With PET-OMat-S (machine-learned potential), we obtain for Pd4Se [P-42_1c, tetragonal] an energy of formation of -0.2 eV per atom.
When Si3N4 (phase not stated) is measured, the mean surface energy is 1.8 J/m² (clean powder). Calculations on the (0001) facet of β-silicon nitride (film thickness 7.3 Å) with non-SCC DFTB (tight binding) yield a surface energy of 1.6 J/m².
Calculations on a neutral yttrium vacancy defect in YCu3Te3 [R-3, rhombohedral] (28-atom host supercell, chemical potentials taken from the elemental phases) with r2SCAN (remark: doubtful: it includes the strain energy of another functional's geometry) yield a defect formation energy of 3.7 eV.
With PBE, we obtain for a neutral palladium vacancy defect in HfPdSi [Pnma, orthorhombic] (24 atoms/cell) a mean outward shift of the defect site's first shell of neighbours of -0.035 Å and a largest shift of a host atom of 0.096 Å.
With PBEsol, we obtain for the (110) facet of Cu (copper) (film thickness 5.0 Å) a mean distance to the nearest neighbour of 2.448 Å, a distance between the film's outermost nuclei of 3.585 Å and a shortest distance between two atoms of 2.448 Å.
With PET-OMat-S (machine-learned potential), we obtain for the (11-20) facet of Cd3ZnS2Se2 [R3m, rhombohedral] (film thickness 10.3 Å) a surface energy of 0.2 J/m².
With r2SCAN, we obtain for the (11-20) facet of AlB2-type ThAl2 (film thickness 6.6 Å) a mean distance to the nearest neighbour of 2.797 Å, a distance between the film's outermost nuclei of 4.577 Å and a shortest distance between two atoms of 2.564 Å.
With r2SCAN, we obtain for Ru3Sb [Pm-3m, cubic] a calculated band gap of 0.0 eV.
With PBEsol+D3, we obtain for the (001) facet of NaAsF6 (sodium hexafluoroarsenate) [Fm-3m, cubic] (film thickness 4.0 Å) a calculated band gap of 4.9 eV.
Calculations on indium replacing zinc in TiPdZn2 [P4/mmm, tetragonal] (dopant: In, 12.5%) with PBE yield a density of states within about 0.4 eV of the Fermi level of 0.720 states/eV per atom.
As measured, Y2Si2O7 (C2/m) has a volume of 12.91 Å³/atom (100 K, diffraction). With PET-MAD-S 1.6 (machine-learned potential), we obtain for beta-YDS [C2/m, monoclinic] a volume of 13 Å³ per atom.
Calculations on CsRbClI [Cmm2] with PBEsol yield a mean electronic relative permittivity of 3.196.
Calculations on the (100) facet of PbSnSe2 [P4/nmm, tetragonal] (film thickness 4.3 Å) with HSE06 yield an ionization potential of 5.1 eV.
Calculations on RuCuAl4 [P4/mmm, tetragonal] with PBEsol yield a density of states within about 0.4 eV of the Fermi level of 0.378 states/eV per atom.
Calculations on a neutral oxygen vacancy defect in ordered Hf0.5Zr0.5O2 [I4_1/a, tetragonal] (24-atom host supercell, chemical potentials taken from the elemental phases) with r2SCAN yield a defect formation energy of 6.5 eV.
With vdW-DF, we obtain for a neutral titanium vacancy defect in TiC (titanium monocarbide) [R-3m, rhombohedral] (biaxially strained by +3% in the (111) plane, supercell of 32 atoms, carbon-rich) (remark: doubtful: it includes the strain energy of another functional's geometry) a defect formation energy of 6.1 eV.
With rev-vdW-DF2, we obtain for ordered W0.5Mo0.5Te2 [Pmn2_1, orthorhombic] an energy of formation of -0.1 eV per atom.
Calculations on the (010) facet of orthorhombic platinum silicide [Pnma, orthorhombic] (film thickness 5.4 Å) with r2SCAN yield a density of states within about 0.4 eV of the Fermi level of 0.401 states/eV per atom.
With PBE, we obtain for a neutral platinum antisite on the tellurium site (site 1 of 3) in Pt3Te5Se [R3, rhombohedral] (36 atoms/cell) a mean outward shift of the defect site's first shell of neighbours of -0.091 Å and a largest shift of a host atom of 0.334 Å.
Calculations on carbon replacing nitrogen in MgGeN2 (magnesium germanium nitride) [R-3m, rhombohedral] (site fraction 1/14) with PBE+D3(BJ) yield a net spin moment of the cell of 1 μB and a largest spin moment on one atom of 0.219 μB.
With EAM (force field), we obtain for TaAl [R-3m, rhombohedral] (remark: doubtful: it relaxed to a cell whose proportions differ from the given one's by over 8%) a volume of 18 Å³ per atom.
Calculations on Al3Ga3As4Sb2 [Cm] with HSE06@PBE yield a calculated band gap of 1.3 eV.
Calculations on the (100) surface of Sr2Ca2Bi2O [Imm2] (4.8 Å film) with r2SCAN yield an electron affinity of 1.8 eV.
Calculations on the (11-20) facet of ordered Mg0.5Zn0.5O [R3m, rhombohedral] (film thickness 8.1 Å) with PBEsol yield an electron affinity of 3.6 eV.
With r2SCAN, we obtain for Sb substituting for Se in BeCdSeTe [P3m1] (25% Sb) a lattice constant a of 4.138 Å, a lattice constant c of 7.060 Å, a mean distance from the doped site to its nearest neighbour of 2.375 Å and a change in volume per atom of 2.045 %.
With r2SCAN, we obtain for a neutral strontium vacancy defect in ordered SrIn0.5Al3.5 [C2, monoclinic] (30 atoms/cell) a mean outward shift of the defect site's first shell of neighbours of -0.025 Å and a largest shift of a host atom of 0.138 Å.
Calculations on PdAu2Cu3Sn6 [R3, rhombohedral] with PBEsol yield an energy of formation of -0.2 eV per atom.
With PBEsol, we obtain for the (100) facet of CoMnCTe [Pmn2_1, orthorhombic] (film thickness 8.8 Å) a density of states within about 0.2 eV of the Fermi level of 0.754 states/eV per atom, a spin polarisation near the Fermi level of 1.52 % and a largest spin moment on one atom of 1.759 μB.
With r²SCAN+D3(BJ), we obtain for a neutral Pt-on-Hf antisite in HfPtS2Se2 [Pm] (24-atom cell) a mean outward shift of the defect site's first shell of neighbours of -0.129 Å and a largest shift of a host atom of 0.256 Å.
With PBE+D3(BJ), we obtain for ordered Mg0.5Zn0.5Cl2 [C2/m, monoclinic] a volume of 22 Å³ per atom.
With r2SCAN, we obtain for the (100) surface of AgCuAl2 [Imm2] (5.8 Å film) (remark: doubtful: it includes the strain energy of another functional's geometry) a surface energy of 1.0 J/m².
Calculations on a (10-10)-oriented film of AlAs (aluminum arsenide) (~14 Å thick, outermost As replaced by P) with HSE06@PBE yield an ionization potential of 5.9 eV.